Task: estimate the DFT (LDA) result for H3OI (R3m) (remark: doubtful: it relaxed to a cell whose proportions differ from the given one's by over 8%).
Answer: wavenumber of the lowest-lying optical phonon at the Brillouin zone centre (negative if imaginary) 157.0 1/cm

Q: What does DFT-r2SCAN give for palladium (Pd) (ε_[111] = -1.6%, uniaxial)?
A: The unit-cell edge length a is 3.903 Å, the density is 11.89 g/cm^3, the mean nearest-neighbor separation is 2.740 Å, the minimum distance from Pd to its nearest neighbors is 2.740 Å, the longest Pd bond length in the first coordination shell is 2.780 Å and the strain averaged over the two transverse directions is 0.584 %.
Measurements on unstrained Pd (Fm-3m) find a density of 12.02 g/cm³ (at STP). Measurements on unstrained Pd (fcc, Fm-3m) find a = 3.89 Å.

Task: estimate the DFT-PBEsol result for Zn2SnSiO6 (R3) (under biaxial strain of +2.4% in the (11-20) plane).
Answer: strain energy 11.95 meV per atom and average of the two in-plane principal stresses (tension taken as positive) 7.822 GPa

Task: estimate the GW (G0W0@r2SCAN) result for MgZnGe2O6 (C2/c).
Answer: calculated E_gap 5.00 eV

Q: What does WC give for TiAuZn (P-3m1) (lattice fixed to that of TiRhZn)?
A: The density of states within about 0.2 eV of the Fermi energy is 0.530 states/eV per atom.

Task: estimate the DFT-r2SCAN result for Ga3B2As5 (I-4m2).
Answer: V/N 18.8 A^3/atom

Q: What does LAK give for In2PtAg (P4/mmm) (remark: doubtful)?
A: The Fermi-surface average of vF is 10.70 10⁵ m/s.

Q: What does DFT-HSE06 give for InBiTa2O8 (P-1) (under biaxial strain of +1.6% in the (001) plane)?
A: The calculated direct band gap is 4.412 eV, the strain energy is 4.917 meV per atom and the average of the two in-plane principal stresses (tension taken as positive) is 3.715 GPa.

Q: What does GAM give for TaRu5Si4 (P4/mmm) (under biaxial strain of +0.75% in the (110) plane)?
A: The density of states within about 0.2 eV of the Fermi energy is 0.379 states/eV per atom and the average of the two in-plane principal stresses (tension taken as positive) is 3.525 GPa.

Q: What does HSE03 give for Mo5Pt3 (Cmmm) (lattice fixed to that of Nb5Pt3)?
A: The calculated E_gap is 0.00 eV.

Q: What does AM05 give for ZnIn2SnN4 (I-4)?
A: The V/N is 14.5 A^3/atom.

Q: What does DFT-r2SCAN give for Ga3AlSb4 (P-43m) (external pressure of 8 GPa)?
A: The calculated E_gap is 0.95 eV.

Task: estimate the DFT (LDA) result for Ge2Si (I41/amd).
Answer: calculated direct band gap 0.448 eV

Task: estimate the DFT-r2SCAN result for AlCu (P21/m).
Answer: room-temperature resistivity 5.2 uOhm cm
Measurements on AlCu (C2/m) find a resistivity of 11.4 μΩ cm.

Task: estimate the DFT-HSE06 result for HfTa2N (P4/nmm) (external pressure of 4 GPa).
Answer: calculated E_gap 0.00 eV

Task: estimate the DFT-r2SCAN result for CaZnOS (P63mc).
Answer: density 3.693 g/cm^3, mean nearest-neighbor separation 2.106 Å, unit-cell edge length a 3.750 Å, lattice constant c 11.34 Å and mean first-shell distance ⟨R⟩ for the Zn site 1.898 Å
When it is measured, the density is 3.66 g/cm³ (hexagonal, calculated from lattice parameters) and a = 3.757 Å (hexagonal).

Task: estimate the DFT (LDA) result for Nb2Ta2CN3 (Pm) (remark: doubtful: it includes the strain energy of another functional's geometry).
Answer: heat of formation -1.26 eV per atom

Q: What does DFT-HSE06 give for Sc3Bi2 (R-3m)?
A: The heat of formation is -0.55 eV per atom.

Q: What does DFT-PBEsol give for Sc2ZnAl (P4/mmm)?
A: The ΘD (elastic) is 430.8 K.

Task: estimate the DFT-PBEsol result for Ta2V (I4/mmm).
Answer: incompressibility 203 GPa

Task: estimate the DFT-r2SCAN result for Fe2P-type barium chloride.
Answer: heat of formation -2.95 eV per atom
In experiments on BaCl2 (Pnma), the formation enthalpy is -858.5 kJ/mol (298 K, experimental value from the JANAF tables).

Task: estimate the rSCAN result for Co2AlGa2 (P-3m1).
Answer: heat of formation -0.24 eV per atom

Task: estimate the DFT-HSE06 result for LaPdAs (Cmcm).
Answer: calculated E_gap 0.00 eV

Q: What does DFT-PBEsol give for indium(III) nitride (InN) (ε_[11-20] = -1.6%, uniaxial) (remark: without LO-TO splitting)?
A: The maximum zone-center phonon frequency (no LO-TO splitting) is 567 1/cm.
Experimentally, InN (F-43m) has a highest zone-centre phonon of 457 cm⁻¹ (film, Raman scattering).

Q: What does LAK give for BaAuCdGe2 (I-4m2)?
A: The heat of formation is -0.41 eV per atom.

Q: What does r2SCAN+rVV10 give for ZnGeSe2 (R3m)?
A: The V/N is 23.7 A^3/atom.

Q: What does PET-OMat-S (machine-learned potential) give for Pd2Ga2Al (P-3m1)?
A: The elastic constant C44 is 31.24 GPa, the isotropic Poisson ratio (VRH) is 0.343, the polycrystalline longitudinal sound velocity is 4.582 km s⁻¹, the shear sound speed (polycrystalline) is 2.240 km s⁻¹ and the ΘD (elastic) is 293.2 K.

Task: estimate the PET-OMat-S+D3(BJ) (machine-learned potential) result for orthorhombic silicon disulfide (ε_[100] = -1%, uniaxial).
Answer: V/N 23.7 A^3/atom
As measured, unstrained SiS2 (Ibam) has a volume of 24.96 Å³/atom (diffraction).

Task: estimate the optPBE-vdW result for CsRbH4As2 (Pm).
Answer: calculated E_gap 1.45 eV

Q: What does DFT (LDA) give for Ti2Ru (P4/mmm)?
A: The calculated E_gap is 0.00 eV.

Task: estimate the DD-r2SCANH+SOC result for Ba2Ga2TaNbO10 (P-1) (+2.4% biaxial strain in the (001) plane).
Answer: calculated E_gap 5.61 eV

Q: What does PET-OMat-S (machine-learned potential) give for K2PbI4 (C2/m)?
A: The V/N is 46.3 A^3/atom.